According to DFT (r2SCAN), the Pt-Ni compound Pt5Ni in P4/mmm (remark: doubtful) has a formation energy per atom of -0.1 eV atom⁻¹.
At the sX-LDA level, chalcostibite copper antimony disulfide in Pnma (at 2 GPa) shows a calculated energy gap of 1.6 eV. Measurements on CuSbS2 (Pnma) at ambient pressure find a band gap of 1.4 eV (powder, diffuse reflectance).
According to hybrid DFT (HSE06), lead tungsten oxide (Pb2WO5) in C2/c has an average volume per atom of 15 Å³/atom.
At the TM level, HfFe4Pd in F-43m (+2.25% shear strain between [110] and [001]) shows a total magnetic moment per atom of 1.4 Bohr magnetons per atom.
At the DFT (LDA) level, Al2B3N4As in Imm2 (on the lattice of Al2B3N4P) shows a calculated smallest direct gap of 0.324 eV.
At the optB88-vdW level, MgLa3Y2 in P4/mmm (+0.75% uniaxial strain along [110]) shows a calculated energy gap of 0.0 eV.
At the rMS-RPBEl level, lead zinc sulfide (Pb3Zn2S5) in R-3m shows an electron band mass of 0.24 m_e.
According to DFT (r2SCAN), K2MnCl4Br2 in I4/mmm (+2.4% biaxial strain in the (001) plane, other dimensions held) has a maximum site-projected spin moment of 3.078 Bohr magnetons, a strain energy Es of 3.195 meV atom⁻¹ and an average in-plane stress (σxx + σyy)/2 (tensile > 0) of 0.734 GPa.
According to TASK, Sr6TiO8 in Fm-3m has a calculated smallest direct gap of 4.413 eV.
At the AM05 level, the V-W-Os compound V4WOs in Cmmm shows a density of states within about 0.2 eV of the Fermi energy of 0.488 states/eV per atom.
At the HSE12 level, rhodium boride (Rh2B) in Pnnm shows a density of states within about 0.2 eV of the Fermi energy of 0.425 states/eV per atom.
According to DFT (LDA), Sn2Si7C in R3m (+0.75% biaxial strain in the (0001) plane) has a density of states within about 0.2 eV of the Fermi energy of 0.110 states/eV per atom, a strain energy Es of 1.268 meV atom⁻¹ and an average in-plane stress (σxx + σyy)/2 (tensile > 0) of 1.414 GPa.
According to SevenNet-0 (machine-learned potential), AgIn2AsS2 in I-4m2 has an average volume per atom of 27 Å³/atom.
At the DFT (PBEsol) level, HgCd5S4Te2 in R3 shows a wavenumber of the lowest-lying optical phonon at the Brillouin zone centre (negative if imaginary) of 30.11 cm-1.
According to HISS+SOC, HfNiP in P-6m2 has an average volume per atom of 14 Å³/atom.
According to MACE-MPA-0 (machine-learned potential), Sr2P2O2S3 in C2/m (remark: without LO-TO splitting) has a highest-frequency Γ mode without LO–TO splitting of 869 cm-1.
According to r²SCAN+SOC, ordered V2In0.5Ga0.5 in C2/m has a density of states within about 0.2 eV of the Fermi energy of 0.748 states/eV per atom.
According to RPA@r²SCAN, Ti3TeSe5 in P31m has an enthalpy of mixing ΔH_mix from the P-3m1 end members TiTe2 and TiSe2 of 7.862 meV atom⁻¹.
According to PET-OMat-S (machine-learned potential), titanium palladium platinum germanide (Ti4Pd3PtGe4) in P-43m has a polycrystalline transverse sound velocity of 2.671 km s⁻¹ and a Debye temperature derived from elastic moduli of 341.8 K.
According to PET-OMat-S (machine-learned potential), the Ta-Pt compound TaPt in P4/nmm (-1.5% biaxial strain in the (100) plane) (remark: without LO-TO splitting) has a highest-frequency Γ mode without LO–TO splitting of 186 cm-1.
At the PET-MAD-S 1.6 (machine-learned potential) level, RbPbSbBr5Cl in P1 shows an average volume per atom of 40 Å³/atom.
According to DFT (r2SCAN), D019 MoRh3 in P6_3/mmc has a calculated energy gap of 0.0 eV.
According to r²SCAN+D3(BJ), Ti3S3Se2Te in R3 (+3.6% uniaxial strain along [0001], other dimensions held) has a wavenumber of the lowest-lying optical phonon at the Brillouin zone centre (negative if imaginary) of 100.3 cm-1.
According to rVV10, ordered HfS1.25Se0.75 in Pm has an average Hf-site bond length (6 nearest neighbors) of 2.620 angstrom.